In the lab, Si3N4 (P63/m) shows a formation enthalpy of -828 kJ/mol (powder, 298.15 K, fluorine combustion calorimetry). According to DFT (r2SCAN), β-silicon nitride [P6_3/m] has an enthalpy of formation of -1.28 eV per atom. At the DFT (r2SCAN) level, MnO6ScTi2 [R3] shows a calculated bandgap energy of 0.06 eV. According to DFT (r2SCAN), O10Pb3Ru3 [I-4m2] has a largest atomic magnetic moment of 1.10 μ_B, a saturation magnetization of 0.00 T and a magnitude of the spin polarisation P at the Fermi energy of 0.00 %. According to DFT (r2SCAN), Gd3HK3NO5 [C2/m] has a calculated density of 5.53 g/cc, an E_hull (compound itself excluded from the hull) of 30 meV per atom and a cohesive energy of 5.18 eV per atom. At the hybrid DFT (HSE06) level, Ba2GeHfO6 [Fm-3m] shows a cell volume per atom of 13.0 Å³/atom. According to hybrid DFT (HSE06), Al2Cd2F12LiNa [P312] has a calculated Eg^dir of 7.53 eV. At the DFT (r2SCAN) level, BaLaPd2 [Pbcm] shows an elongation of the Wulff shape of 1.24, a flatness of the Wulff polyhedron of 1.13, a Wulff area fraction of the main facet family of 29 %, an area-weighted mean surface energy from the Wulff construction of 0.62 J m-2, a formation energy ΔEf for a 5 nm crystallite of -0.575 eV per atom and a sphericity Ψ of the equilibrium particle shape of 0.91. According to DFT (r2SCAN), Ag6(TeO6)(O2) [R-3] has an elongation of the Wulff shape of 1, a flatness of the Wulff polyhedron of 1.26, a Wulff area fraction of the main facet family of 41 %, an area-weighted mean surface energy from the Wulff construction of 0.55 J m-2, a formation energy ΔEf for a 5 nm crystallite of -0.317 eV per atom and a sphericity Ψ of the equilibrium particle shape of 0.93. At the RPBE level, the La18OTe35 (001) surface [Pm] (remark: on the OTe8 side of (001), with the saddle 0.07 eV below the gas) shows a DFT-RPBE NH3 dissociation barrier starting from the gas-phase molecule of 0.00 eV. At the r2SCAN+D4 level, B28LiN28 [P-1] shows a calculated density of 2.34 g/cc and an E_hull (compound itself excluded from the hull) of 26 meV per atom. At the DFT (r2SCAN) level, the (-122) surface of Mg15BeSi16As24P8 [P1] shows a surface energy σ of 0.78 J m-2. At the hybrid DFT (HSE06) level, FeMgO2 [I4_1/amd] shows a magnetic moment per atom of 0.00 μB per atom. According to DFT (r2SCAN), the GeOs5Ti4 (110) surface [P2_1/m] has a surface energy σ of 3.10 J m-2. According to DFT (r2SCAN), FeCo3Al2 [P4/mmm] has a calculated density of 6.95 g/cc, an E_hull (compound itself excluded from the hull) of 22 meV per atom, a cohesive energy of 4.76 eV per atom and a DOS(EF) of 0.22 per eV per atom. As measured, PbO (P4/nmm) has a band gap of 1.94 eV (300 K, optical absorption). According to hybrid DFT (HSE06), lead(II) oxide (PbO) [P4_2/mcm] has a calculated bandgap energy of 1.08 eV. At the r2SCAN+U level, Ca11Co8CuGe12O48 [C2] shows a calculated density of 4.86 g/cc and an E_hull (compound itself excluded from the hull) of 22 meV per atom.